formula	space group	case	experimental value	theory	result
SnSSe	P-3m1	under -0.8% of biaxial strain in the (0001) plane (on the ordered crystal's own axes)	SnSSe (alloy, P-3m1): band gap = 1.59 eV (nanostructure, diffuse reflectance)	r2SCAN+D3(BJ)-ATM	theoretical widest band gap in the vicinity of the Fermi level 1.221 eV; theoretical energy gap between occupied and unoccupied states 1.221 eV
trigonal Al3GaIn2N6	P3m1, No. 156	point defect P_{N} (site 4 of 6), 1 out of 18	-	HSE06@PBE	theoretical widest band gap in the vicinity of the Fermi level 2.233 eV; theoretical energy gap between occupied and unoccupied states 2.233 eV
monoclinic PbGeBr2I2	P2/m, No. 10	2D form, 3L	-	DFT (LDA)	ionisation energy 6.41 eV
cubic CaSO4 (calcium sulphate)	F-43m, No. 216	neutral point defect v_{S}, relative to the pure elements, supercell of 24 atoms	-	SevenNet-l3i5 (machine-learned potential)	defect formation enthalpy ΔHf 14.08 eV
orthorhombic NiPd2Co	Pmm2, No. 25	-	-	DFT-PBEsol	mean density of states in a window of roughly ±0.2 eV centred on EF 1.067 states/eV per atom; mean Fermi speed 2.962 10⁵ m/s; spin polarization around the Fermi energy -72.47 %; G_Hill 80.98 GPa; Hill-averaged Young's modulus 215.4 GPa; largest local spin magnetic moment μ_spin 1.933 Bohr magnetons
Na2CO3	C2/m	B substituting for C, 25% B	-	HSEsol	theoretical widest band gap in the vicinity of the Fermi level 4.250 eV; theoretical energy gap between occupied and unoccupied states 1.280 eV; total spin magnetic moment of the cell 1 Bohr magnetons; largest local spin magnetic moment μ_spin 0.259 Bohr magnetons
trigonal MoCrN2	P3m1, No. 156	neutral point defect v_{N} (site 1 of 4), supercell size: 32 atoms	-	DFT-PBEsol	avg. 1NN radial relaxation around the defect (+ outward, − inward) 0.018 angstrom; maximum change in position of a host atom 0.163 angstrom
monoclinic ordered Ga1.5Al0.5O3	Cm, No. 8	neutral point defect v_{O} (site 5 of 6), supercell size: 30 atoms	Ga1.5Al0.5O3 (alloy, monoclinic beta, C2/m): band gap = 5.15 eV (film, XPS energy loss onset)	HSE06@PBE	theoretical widest band gap in the vicinity of the Fermi level 3.179 eV; theoretical energy gap between occupied and unoccupied states 3.179 eV
zincblende aluminum antimonide(110) slab	-	d_slab = 11.0 Å	ionisation energy = 5.22 eV (single crystal, (110) face, 2e+17 carriers per cm³, 300 K, p-type, photoemission threshold)	HSE06@PBE	ionisation energy 5.14 eV
B20 AlPt	P213	(001) surface, 9.7 Å film	-	revPBE	workfunction 4.29 eV
TaW6	Fmmm	(010) surface, 6.7 Å film	-	EAM (force field)	surface energy γ 2.47 J/m^2
orthorhombic NbTa2C3(001) slab	Immm, No. 71	d_slab = 9.4 Å	-	DFT-PBE	mean density of states in a window of roughly ±0.2 eV centred on EF 0.405 states/eV per atom
orthorhombic SnZr2SrBa2O9	Cmmm, No. 65	-	-	DFT-PBEsol	hole conductivity effective mass (directional harmonic mean) 1.154 m_0
Al4Sb3N	P-43m	-	-	rev-vdW-DF2	mean density of states in a window of roughly ±0.4 eV centred on EF 0.367 states/eV per atom
monoclinic ordered Sn0.5Si0.5O2	Pc, No. 7	neutral point defect v_{O} (site 3 of 4), supercell size: 24 atoms	-	HSE06@PBE	theoretical widest band gap in the vicinity of the Fermi level 4.590 eV; theoretical energy gap between occupied and unoccupied states 4.590 eV
trigonal AlBaSiH(11-20) slab	P3m1, No. 156	d_slab = 4.3 Å	-	DFT-PBEsol	ionisation energy 3.66 eV